DFT results

We ran GW (G₀W₀@PBE) on cubic TiPtSn (F-43m, No. 216) (on the lattice of TiPtGe) and found that its calculated Eg (direct) is 2.201 eV.
Experiment gives unstrained BaS (NaCl structure, Fm-3m) a smallest direct gap of 3.94 eV (2 K, at X). We ran HSE06 hybrid DFT on rock-salt barium sulphide (Fm-3m, No. 225) (-0.5% biaxial strain in the (001) plane) and found that its calculated Eg (direct) is 3.207 eV.
We ran PBE+D3 on rhombohedral B2AsSb (R3m, No. 160) (-3% uniaxial strain along [0001]) and found that its calculated Eg (direct) is 1.300 eV.
When half-Heusler ZrPtGe (on the lattice of TiPtGe) is calculated with GW (G₀W₀@PBE), the calculated Eg (direct) is 2.543 eV.
Experimentally, SiC (cubic, F-43m) has a smallest direct gap of 6.0 eV (300 K). We ran HSE06+D3(BJ) on wurtzite carborundum and found that its calculated Eg (direct) is 5.083 eV.
In experiments on Si (Fd-3m), the smallest direct gap is 3.29 eV (single crystal, 300 K, low-field Schottky-barrier electroreflectance). When diamond cubic elemental silicon is calculated with SCAN, the calculated Eg (direct) is 2.855 eV.
When MgO (Fm-3m) at ambient pressure is measured, the band gap is 7.7 eV (approximate). When rock-salt magnesia (at 3 GPa) is calculated with GW (G₀W₀@PBE), the calculated Eg (direct) is 7.439 eV.
In experiments on unstrained InN (wurtzite, P63mc), the band gap is 0.7 eV (298 K, approximate). When wurtzite InN (P63mc) (-1.5% biaxial strain in the (0001) plane) is calculated with r2SCANh, the calculated Eg (direct) is 0.691 eV.
We ran GW (G₀W₀@PBEsol) on cristobalite-type BAsO4 (I-4) and found that its calculated Eg (direct) is 8.150 eV.
As measured, CuGaO2 (Pna21) has a band gap of 1.47 eV (powder, diffuse reflectance absorption edge). We ran DFT (PBEsol) on delafossite copper(I) gallium oxide and found that its calculated Eg (direct) is 1.650 eV.
When TlYS2 (R-3m) is calculated with PBE0@PBE, the calculated Eg (direct) is 3.978 eV.
When LiGaO2 (Pna21) is measured, the band gap is 5.6 eV (powder, optical band gap). We ran WC on tetragonal lithium gallium oxide (I4_1/amd, No. 141) and found that its calculated Eg (direct) is 3.700 eV.